Q: What does hybrid DFT (HSE06) give for orthorhombic Co3NiPd4 (#25) (uniaxial strain ∥ [010]: +0.5%)?
A: The computed band gap is 0.00 eV.

Q: What does DFT (PBEsol) give for trigonal Au2CuIn2 (#164)?
A: The volume is 19.4 Å³ per atom.

Task: estimate the PBEsol+SOC result for rhombohedral Mg5Ni3O8 (#166) (uud spin arrangement).
Answer: largest spin moment on one atom 1.535 μB, largest orbital moment on one atom, in size 0.136 μB and energy relative to the parallel start 18.66 meV per Ni atom

Q: What does r²SCAN+rVV10 give for triclinic C12H12N2Te2 (#2) (at 4 GPa)?
A: The hole mass (harmonic mean over directions) is 0.788 m_e.

Task: estimate the DFT (LDA) result for cubic palladium ditelluride (PdTe2) (#205).
Answer: volume 23.7 Å³ per atom
In experiments on PdTe2 (P-3m1), the volume is 23.90 Å³/atom (113 K, diffraction).

Task: estimate the DFT (r2SCAN) result for monoclinic HfO6PtSr2 (#12) (at 20 GPa).
Answer: computed smallest direct gap 2.506 eV

Task: estimate the DFT (r2SCAN) result for orthorhombic Al3Hf2Zn3 (#47).
Answer: lattice constant a 4.021 Å, lattice constant b 4.031 Å, lattice constant c 7.994 Å, density 8.126 g/cm³, mean distance to the nearest neighbour 2.826 Å and shortest distance from Al to its first shell of neighbours 2.827 Å

Task: estimate the DFT (PBEsol) result for orthorhombic CGe3Pb (#44).
Answer: density of states within about 0.2 eV of the Fermi level 0.226 states/eV per atom

Task: estimate the r²SCAN+rVV10 result for monoclinic C6H8Cl2N2Ni (#13).
Answer: volume 10.7 Å³ per atom

Q: What does MACE-MPA-0 (machine-learned potential) give for monoclinic LiO8P3 (#12) (remark: doubtful: it relaxed to a cell whose proportions differ from the given one's by over 8%)?
A: The volume is 12.9 Å³ per atom.

Task: estimate the DFT (PBEsol) result for monoclinic AsGa3Sb2 (#8).
Answer: lattice constant a 6.109 Å, lattice constant b 5.383 Å, lattice constant c 7.971 Å, density 6.853 g/cm³, mean distance to the nearest neighbour 2.718 Å and β of the conventional cell 102.7 °

Task: estimate the SCAN result for tetragonal ordered NiS0.5Se0.5 (#119) (remark: doubtful: it includes the strain energy of another functional's geometry).
Answer: energy relative to the P-4m2 order 13.43 meV/atom